Simulation summary

| crystal | symmetry | system | method | remark | result | measured |
|---|---|---|---|---|---|---|
| m-zirconia | - | (010) slab, 7.8 Å film | HSE06@PBE | - | ionization energy 4.8 eV | - |
| Sb2Se2S | Pnma | - | DFT (LDA) | - | calculated VBM–CBM gap 0.8 eV | Sb2Se2S (alloy, Pnma): band gap = 1.25 eV (nanostructure, optical absorption) |
| Al5P3As2 | Imm2 | - | rSCAN | doubtful: it includes the strain energy of another functional's geometry | E_f -0.7 eV atom⁻¹ | - |
| BiSbSe2Te | R3m | - | PBE+D3(BJ) | - | lattice parameter along the a axis 4.166 Å; lattice parameter c 28.72 Å; mass per unit volume 7.114 g cm⁻³; average nearest-neighbor distance ⟨dNN⟩ 2.903 Å; average spacing between neighboring layers 9.573 Å | a = 4.16, c = 29.41 Å (powder XRD of crushed crystals) |
| WMo3Te8 | Pmm2 | Va_Mo (q = 0) defect (site 2 of 3), 24-atom cell, from the pure elements | rev-vdW-DF2 | - | energy of formation 3.0 eV | - |
| CdZnS2 | P3m1 | (11-20) slab, 3.9 Å film | HSE06+D3(BJ) | - | calculated minimum direct band gap 3.785 eV | - |
| Hf5ZrN6 | C2/m | (100) slab, 4.8 Å film | DFT-PBE | - | γ_surf 2.8 J/m² | - |
| Mg3AlSi8 | R-3m | - | PET-OMat-S (machine-learned potential) | - | compression modulus 62 GPa | - |
| YSc5N6 | P-3m1 | neutral Sc vacancy (site 2 of 3), 36-atom cell, from the pure elements | DFT (LDA) | - | energy of formation 10.2 eV | - |
| Zn6SeTe5 | C2 | - | PW91 | - | electron effective mass 0.09 mₑ | - |
| δ-molybdenum mononitride | P6_3mc | W_Mo defect (site 2 of 2), 4.17% W | DFT-PBEsol | - | lattice parameter along the a axis 5.686 Å; lattice parameter c 5.626 Å; average distance from the dopant site to its 6 nearest neighbors 2.150 Å; change in cell volume per atom 0.001 % | - |
| MgZnHf2O6 | R3 | Va_Hf (q = 0) defect (site 2 of 2), 40-atom cell, from the pure elements | DFT-PBEsol | doubtful: it includes the strain energy of another functional's geometry | energy of formation 15.9 eV | - |